First-principles data

rhombohedral In5GaAlN7 (R3m), -1% axial strain in the [0001] direction | r2SCAN meta-GGA | lattice parameter along the a axis: 3.197 Å | cell length c: 54.55 Å | D_calc: 7.930 g cm⁻³ | mean distance to the closest neighbouring atom: 2.235 Å | minimum first-shell distance around In: 2.290 Å | d_max from In to its first coordination shell: 2.319 Å
Y7In2Se3 (C2/m), +3% biaxial strain in the (001) plane | r2SCAN meta-GGA | lattice parameter along the a axis: 6.865 Å | lattice constant b: 11.88 Å | cell length c: 8.576 Å | D_calc: 5.366 g cm⁻³ | mean distance to the closest neighbouring atom: 2.933 Å | minimum first-shell distance around Se: 2.811 Å
V10MnCuSi4 (I-42m), at 20 GPa | r2SCAN meta-GGA | lattice parameter along the a axis: 6.371 Å | cell length c: 9.098 Å | D_calc: 6.657 g cm⁻³ | mean distance to the closest neighbouring atom: 2.303 Å | minimum first-shell distance around V: 2.168 Å | d_max from V to its first coordination shell: 2.813 Å
orthorhombic AgCNS (Pnnm), +2% biaxial strain parallel to (001) | r2SCAN meta-GGA | lattice parameter along the a axis: 7.079 Å | lattice constant b: 11.47 Å | cell length c: 3.991 Å | D_calc: 3.400 g cm⁻³ | mean distance to the closest neighbouring atom: 1.541 Å | minimum first-shell distance around S: 1.646 Å; vs experiment: AgCNS (Pnnm): a = 7.043, b = 11.219, c = 4.083 Å (diffraction, on the paper's own axes); unstrained AgCNS (C2/c): density 3.746 g/cm³